r2SCAN+U+rVV10 run on triclinic CuTiF6 (copper titanium fluoride) in No. 2 finished: cell volume per atom = 12.0 Å3/atom
r2SCAN meta-GGA run on hexagonal DyNiZn intermetallic in No. 189 finished: cell volume per atom = 17.4 Å3/atom
r2SCAN meta-GGA run on rhombohedral Li2LaZn2Si2 (lithium lanthanum zinc silicide) in No. 166 finished: cell volume per atom = 18.0 Å3/atom
r2SCAN+rVV10 run on rhombohedral CaIrF6 (calcium iridium fluoride) in No. 148 finished: cell volume per atom = 14.1 Å3/atom
r2SCAN meta-GGA run on tetragonal SmRu2Si2 (samarium ruthenium silicide) in No. 139 finished: cell volume per atom = 16.9 Å3/atom
r2SCAN+U run on MgNiGe2O6 in C2/c finished: cell volume per atom = 10.8 Å3/atom
r2SCAN meta-GGA run on tetragonal Fe3Co4Si (iron cobalt silicide) in No. 139 finished: cell volume per atom = 11.2 Å3/atom
HSE06+D3 run on tetragonal Cu2BeGeTe4 in No. 82 finished: cell volume per atom = 24.4 Å3/atom
r2SCAN+rVV10 run on Cs2NaSb in Cmcm finished: cell volume per atom = 47.0 Å3/atom
HSE06+D3 run on orthorhombic Nd2S3 (neodymium sulfide) in No. 62 finished: cell volume per atom = 22.7 Å3/atom
r2SCAN+rVV10 run on monoclinic BaAs2 (barium arsenide) in No. 7 finished: cell volume per atom = 29.4 Å3/atom [observed: volume 28.99 Å³/atom (diffraction)]
r2SCAN meta-GGA run on ThFe4B in P6/mmm finished: cell volume per atom = 13.8 Å3/atom
r2SCAN meta-GGA run on Sc7In3N2 in Cmmm finished: cell volume per atom = 18.6 Å3/atom
r2SCAN+rVV10 run on cubic In8Bi7Sb (indium bismuth antimonide) in No. 216 finished: cell volume per atom = 37.4 Å3/atom
r2SCAN meta-GGA run on orthorhombic FeCoSi (iron cobalt silicide) in No. 62 finished: cell volume per atom = 11.4 Å3/atom
r2SCAN meta-GGA run on tetragonal ordered Ge0.5Si0.5O2 in No. 82 finished: cell volume per atom = 15.3 Å3/atom
r2SCAN meta-GGA run on rhombohedral AgCdF3 (silver cadmium fluoride) in No. 161 finished: cell volume per atom = 15.0 Å3/atom
r2SCAN meta-GGA run on tetragonal NdFe4B4 (neodymium iron boride) in No. 86 finished: cell volume per atom = 10.9 Å3/atom
r2SCAN+rVV10 run on orthorhombic GeSe in No. 63 finished: cell volume per atom = 26.3 Å3/atom [observed: GeSe (Pnma): volume 22.91 Å³/atom (diffraction)]
r2SCAN meta-GGA run on orthorhombic Cu3VSe2S2 in No. 35 finished: cell volume per atom = 20.6 Å3/atom
r2SCAN meta-GGA run on trigonal Zr2TaTe6 (zirconium tantalum telluride) in No. 162, no spin finished: cell volume per atom = 30.9 Å3/atom
r2SCAN+rVV10 run on orthorhombic Ra2GaPS5 in No. 62, no spin finished: cell volume per atom = 27.9 Å3/atom
r2SCAN+U+rVV10 run on triclinic LiV3O6 (lithium vanadium oxide) in No. 1 finished: cell volume per atom = 9.7 Å3/atom
r2SCAN meta-GGA run on orthorhombic Mn3Zn11 intermetallic in No. 71 finished: cell volume per atom = 14.7 Å3/atom
optB86b-vdW run on tetragonal Zr3Te2 (zirconium telluride) in No. 139 finished: cell volume per atom = 25.1 Å3/atom
r2SCAN meta-GGA run on orthorhombic Co2MnGe (cobalt manganese germanide) in No. 31 finished: cell volume per atom = 12.3 Å3/atom
r2SCAN meta-GGA run on rhombohedral AlSiTe3 in No. 148 finished: cell volume per atom = 30.4 Å3/atom
r2SCAN meta-GGA run on rhombohedral NaInO2 (sodium indium oxide) in No. 166 finished: cell volume per atom = 12.4 Å3/atom
HSE06 hybrid DFT run on B20 RuGe in P213 finished: cell volume per atom = 14.1 Å3/atom
HSEsol run on MgZn3S4 in P-43m finished: cell volume per atom = 20.0 Å3/atom
r2SCAN meta-GGA run on hexagonal YHf3N4 (yttrium hafnium nitride) in No. 194 finished: cell volume per atom = 12.2 Å3/atom
DFT-LDA run on MgGeP2 in I-42d finished: cell volume per atom = 21.4 Å3/atom